Calculated properties

| crystal | symmetry | system | method | remark | computed band-gap energy [eV] | experimental value |
|---|---|---|---|---|---|---|
| tetragonal Ge2PbSiN4 | I-4 | - | PBEsol | doubtful: the gap is so narrow that the bands may be crossed or inverted | 0.07 | - |
| orthorhombic AlInPAs | Pmm2 | -1.5% biaxial strain in the (001) plane | PBE | - | 0.94 | - |
| cubic NiO2 | Fd-3m | -2% biaxial strain in the (001) plane | PBE | doubtful: the k-points may have missed a band edge, or a crossing of bands | 1.11 | - |
| SrCeO3 | P3m1 | +2.4% biaxial strain in the (0001) plane | r²SCAN | - | 2.06 | - |
| tetragonal BaO | P4/nmm | on the lattice of PbO | LDA | - | 2.01 | unstrained BaO (NaCl structure, Fm-3m): band gap = 3.98 eV (2 K, direct, at X) |
| rhombohedral SnPb4Se4Te | R3m | -2.25% biaxial strain in the (0001) plane | LDA | - | 0.00 | unstrained SnPb4Se4Te (alloy, Fm-3m): band gap = 0.14 eV (300 K, handbook value) |
| 1T-HfS2 | - | -1.5% biaxial strain in the (0001) plane | PBE0 | - | 2.39 | unstrained HfS2 (P-3m1): band gap = 2.06 eV (20 K, transmittance and thermoreflectance) |
| Li4OI2 | - | nanosheet, +2.25% biaxial strain in its plane | PW91 | - | 4.33 | - |